Simulation summary

r2SCAN+rVV10 run on Sr2Si5N8 in Pmn21, orthorhombic finished: lattice parameter a = 5.697 Å, length of lattice vector b = 6.817 Å, unit cell dimension c = 9.317 Å
optB88-vdW run on Cr5B3 in I4/mcm, tetragonal finished: enthalpy of formation = -0.4 eV/atom [experimental value: formation enthalpy = -248.9 kJ/mol, or -0.3225 eV/atom (tetragonal, 298 K)]
SCAN run on ilmenite-type sodium bismuthate finished: calculated band-gap energy = 1.6 eV [experimental value: optical gap = 2.6 eV (at an unstated temperature)]
SCAN run on lanthanum tetraboride in P4/mbm, tetragonal finished: atomic volume = 11 Å^3/atom [experimental value: volume = 11.21 Å³/atom (diffraction)]
r2SCAN+D3 run on GaBa2Se4 in P21/c, monoclinic finished: enthalpy of formation = -1.7 eV/atom
HSE06+D3 run on HgGdCsSe3 in Cmcm, orthorhombic finished: atomic volume = 30 Å^3/atom [experimental value: volume = 31.44 Å³/atom (153 K, diffraction)]
PBE run on Pt5Se4 in P21/c, monoclinic finished: enthalpy of formation = -0.3 eV/atom [experimental value: formation enthalpy = -63.4 kcal/mol (298 K)]
AM05 run on Ca3WO6 in P21/c finished: lattice parameter a = 5.512 Å, length of lattice vector b = 5.800 Å, unit cell dimension c = 9.681 Å, β = 124.47 ° [experimental value: a = 5.546, b = 5.809 Å (powder X-ray diffraction, on the paper's own axes)]